DFT results

[derived from harmonic phonons (r2SCAN, with PBEsol+U's Born charges)] Ni(OH)2 (P41212): harmonic heat capacity per volume at 298 K by r2SCAN = 3.24 MJ/(m³·K)
[GGA-PBEsol] Zr2AsP (R-3m): logarithmic mean energy of the phonons that couple = 17.5 meV, London penetration depth without defects = 53 nm, coherence length without defects = 675 nm, spread of the superconducting gap over the Fermi surface = 65 %, product of λ and the phonons' mean square energy = 215 meV²
[r²SCAN] Cs2Na3C2N7 (P1): static dielectric constant = 8.5
[r²SCAN] SnTlNi3Se2 (R-3m): formation energy = -0.25 eV/atom
[isotropic Eliashberg theory in PBEsol] NiMgAs (F-43m): superconducting temperature by isotropic Eliashberg theory = 0.5 K
[a learned potential, on a structure that the potential relaxed and DFT didn't] NbYO4 (P21): volume by a learned potential, on a structure that it relaxed and DFT didn't = 12.36 Å³ per atom, formation energy by a learned potential, on a structure that it relaxed and DFT didn't = -3.427 eV per atom, energy above rivals by a learned potential, on a structure that it relaxed and DFT didn't = 68 meV per atom; vs experimental value: NbYO4 (C2/c): volume 12.22 Å³/atom (diffraction)
[r2SCAN+rVV10] Cs2SnBi2 (Ibam): calculated Kane energy of the transition across the least direct gap = 0.31 eV, calculated height of the onset of absorption above the band gap = 0.24 eV
[r2SCAN+rVV10] ZnHBr (P212121): density = 4.20 g/cm³, energy above competing phases = 34 meV/atom, cohesive energy = 2.31 eV/atom
[r²SCAN] Sn7Sc2 (Pmmn): formation energy = -0.27 eV/atom
[r²SCAN] MnNaAs (P4/nmm): volume = 20.5 Å³/atom; vs experimental value: volume 20.87 Å³/atom (diffraction)
[r2SCAN+rVV10] BeNaP (P63/mmc): change of the mean refractive index with pressure = 9.17 10⁻³ per GPa, largest stress-optic coefficient = 15.74 per TPa, largest acousto-optic figure of merit for longitudinal sound = 18.6 10⁻¹⁵ s³/kg, largest Brillouin figure n⁷p²/ρv = 628 10⁻⁹ m² s/kg
[HSE06] AuCuNa2H6 (I4/mmm): calculated band gap = 0.22 eV